Calculated properties

## YAlSiTe (P3m1)
r²SCAN+rVV10 results
heat of formation: -0.78 eV/atom

## GaTa₃N₆ (No. 1)
r²SCAN results
calculated direct gap E_g^dir: 1.80 eV

## Ba₂InCrN₄ (No. 12)
r²SCAN results
density ρ: 5.72 g/cm³
cohesive energy: 4.33 eV/atom

## ScInHfS₅ (No. 186)
r²SCAN+rVV10 results
magnetic moment per atom: 0.00 μB/atom

## Al₂Te₂S (No. 9)
r²SCAN+rVV10 results
heat of formation: -0.74 eV/atom

## (201)-oriented Mo₂MnB₂ surface (No. 127)
r²SCAN+rVV10 results
surface energy: 3.36 J/m^2

## La₄Rh₃Se (No. 166)
r²SCAN results
heat of formation: -1.11 eV/atom

## MoAgSbS (No. 186)
r²SCAN+rVV10 results
modulus of elasticity in shear: 30 GPa
Young modulus: 80 GPa

## Th₂BeSi₃ (No. 69)
derived from the RPA on the volume (on r²SCAN's orbitals) results
Th mass concentration at the RPA equilibrium volume: 6.64 g/cm³

## Zr₆MnRu₃Al₂O₂ (No. 44)
r²SCAN results
heat of formation: -1.28 eV/atom

## Magnéli phase Ti₆O₁₁
r²SCAN+U results
cell volume per atom: 10.7 Å³/atom
experiment: volume 10.52 Å³/atom (diffraction)

## Li₂Ni₂Mo₃O₁₂ (No. 15)
r²SCAN+U results
cell volume per atom: 12.0 Å³/atom

## LuFeAl2 (Cmcm), element: Fe
r²SCAN, contact part results
Fermi contact hyperfine field at Fe: 5.3 T

## LaCu₃O₆ (No. 160)
r²SCAN results
heat of formation: -1.33 eV/atom

## Ga2ReN3 (P63/mmc)
r²SCAN results
cell volume per atom: 12.4 Å³/atom

## Ba2HfReN5 (Imma)
r²SCAN results
density ρ: 7.87 g/cm³
signed distance to the hull of all other phases (positive above): 111 meV atom⁻¹
cohesive energy: 5.66 eV/atom
electronic DOS g(E_F): 0.12 per eV per atom